{"compound": "ScGe2GaTe5", "space_group": "No. 156", "method": "rev-vdW-DF2", "electronic density of states near the Fermi level (within about 0.2 eV) [states/eV per atom]": 0.412}
{"compound": "Cu3Au-type PtCu3", "system": "under biaxial strain of -1% in the (110) plane", "method": "LDA", "electronic density of states near the Fermi level (within about 0.2 eV) [states/eV per atom]": 0.458}
{"compound": "La2Co4InGa3", "space_group": "No. 115", "system": "[001] axis strained uniaxially by -0.5%", "method": "PBEsol", "electronic density of states near the Fermi level (within about 0.2 eV) [states/eV per atom]": 0.648, "ΔE vs. the undeformed cell [meV per atom]": 0.150, "uniaxial stress σ (positive in tension) [GPa]": -0.445}
{"compound": "Mn2FePd6", "space_group": "No. 69", "system": "strained +4.5% in shear between [100] and [010]", "method": "r2SCAN", "remark": "not the ground state", "electronic density of states near the Fermi level (within about 0.2 eV) [states/eV per atom]": 0.480, "spin polarization near the Fermi level [%]": -47.61, "highest spin magnetic moment among all atomic sites [Bohr magnetons]": 4.002}
{"compound": "V4GaGeC2", "space_group": "P-6m2", "method": "r2SCAN", "electronic density of states near the Fermi level (within about 0.2 eV) [states/eV per atom]": 0.507}
{"compound": "Fe2NiPb", "space_group": "No. 123", "method": "WC", "electronic density of states near the Fermi level (within about 0.2 eV) [states/eV per atom]": 0.764, "⟨vF⟩ [10⁵ m/s]": 2.944, "spin polarization near the Fermi level [%]": -24.79, "highest spin magnetic moment among all atomic sites [Bohr magnetons]": 2.529}
{"compound": "BaRuPF", "space_group": "P4/nmm", "system": "-1% uniaxial strain along [100]", "method": "LDA", "electronic density of states near the Fermi level (within about 0.2 eV) [states/eV per atom]": 0.290}
{"compound": "B2 NiMn", "space_group": "Pm-3m", "system": "-1% uniaxial strain along [001]", "method": "r2SCAN", "electronic density of states near the Fermi level (within about 0.2 eV) [states/eV per atom]": 0.531, "⟨vF⟩ [10⁵ m/s]": 4.168, "spin polarization near the Fermi level [%]": -39.49, "highest spin magnetic moment among all atomic sites [Bohr magnetons]": 3.872, "ΔE vs. the undeformed cell [meV per atom]": 0.490, "uniaxial stress σ (positive in tension) [GPa]": -1.120}
{"compound": "C15 NbCr2", "space_group": "Fd-3m", "system": "+2% uniaxial strain along [110]", "method": "PBEsol", "electronic density of states near the Fermi level (within about 0.2 eV) [states/eV per atom]": 1.162, "ΔE vs. the undeformed cell [meV per atom]": 2.817, "uniaxial stress σ (positive in tension) [GPa]": 3.761}
{"compound": "2H-tantalum disulphide", "method": "HSE06+D3(BJ)", "electronic density of states near the Fermi level (within about 0.2 eV) [states/eV per atom]": 0.611, "energy difference ΔE with respect to the P42/mnm phase [meV per atom]": -199.4}
{"compound": "RuTi3Al4", "space_group": "P4/mmm", "system": "on the lattice of RuCu3Al4", "method": "BLYP", "electronic density of states near the Fermi level (within about 0.2 eV) [states/eV per atom]": 0.797}
{"compound": "TiMnAg6", "space_group": "P4/mmm", "system": "on the lattice of TiMnPd6", "method": "r2SCAN", "electronic density of states near the Fermi level (within about 0.2 eV) [states/eV per atom]": 0.597, "spin polarization near the Fermi level [%]": 4.12, "highest spin magnetic moment among all atomic sites [Bohr magnetons]": 4.222}
{"compound": "ordered Ge0.5Si0.5C", "space_group": "No. 25", "method": "LDA", "electronic density of states near the Fermi level (within about 0.2 eV) [states/eV per atom]": 0.269, "⟨vF⟩ [10⁵ m/s]": 7.548}
{"compound": "BaAu5", "space_group": "No. 191", "method": "HSE06", "remark": "doubtful", "electronic density of states near the Fermi level (within about 0.2 eV) [states/eV per atom]": 0.384}
{"compound": "Zn2SnAs3", "space_group": "No. 8", "method": "HSE06", "electronic density of states near the Fermi level (within about 0.2 eV) [states/eV per atom]": 0.359}
{"compound": "BaZnGa2Ge", "space_group": "No. 119", "method": "PBEsol", "electronic density of states near the Fermi level (within about 0.2 eV) [states/eV per atom]": 0.289}
{"compound": "Nb3Ta2Mo2", "space_group": "No. 166", "method": "r2SCAN", "electronic density of states near the Fermi level (within about 0.2 eV) [states/eV per atom]": 0.947, "Hill shear modulus [GPa]": 49.88, "Young's modulus (Voigt–Reuss–Hill average) [GPa]": 138.5, "elastic stiffness constant C11 [GPa]": 261.6, "elastic stiffness constant C12 [GPa]": 184.8, "elastic stiffness constant C13 [GPa]": 166.3}
{"compound": "Pt4Rh", "space_group": "No. 87", "system": "using the Co4Rh cell parameters", "method": "LDA", "electronic density of states near the Fermi level (within about 0.2 eV) [states/eV per atom]": 1.272}
{"compound": "ZrTi2Se6", "space_group": "No. 12", "method": "r2SCAN+D3(BJ)", "electronic density of states near the Fermi level (within about 0.2 eV) [states/eV per atom]": 0.121}
{"compound": "ScIr2Al", "space_group": "No. 225", "system": "using the ScIr2Cd cell parameters", "method": "LDA", "electronic density of states near the Fermi level (within about 0.2 eV) [states/eV per atom]": 0.098, "Hill shear modulus [GPa]": 84.28, "Young's modulus (Voigt–Reuss–Hill average) [GPa]": 211.6, "elastic stiffness constant C11 [GPa]": 246.5, "elastic stiffness constant C12 [GPa]": 92.86, "elastic stiffness constant C44 [GPa]": 89.63}
{"compound": "PtNi", "space_group": "No. 59", "method": "WC", "electronic density of states near the Fermi level (within about 0.2 eV) [states/eV per atom]": 1.563, "⟨vF⟩ [10⁵ m/s]": 2.504, "spin polarization near the Fermi level [%]": -51.39, "highest spin magnetic moment among all atomic sites [Bohr magnetons]": 0.715, "observed": "Ni0.5Pt0.5 (alloy, Fm-3m): ordered moment = 0.28 μB (for Ni, magnetic diffuse neutron scattering)"}
{"compound": "La2Pd4Al3Si", "space_group": "No. 115", "system": "under biaxial strain of +0.8% in the (100) plane", "method": "r2SCAN+SOC", "remark": "doubtful", "electronic density of states near the Fermi level (within about 0.2 eV) [states/eV per atom]": 0.582}
{"compound": "CuO2F", "space_group": "No. 20", "method": "WC", "electronic density of states near the Fermi level (within about 0.2 eV) [states/eV per atom]": 0.188}
{"compound": "Ca2Li5Al2", "space_group": "P4/mmm", "method": "PBEsol", "remark": "doubtful", "electronic density of states near the Fermi level (within about 0.2 eV) [states/eV per atom]": 0.518}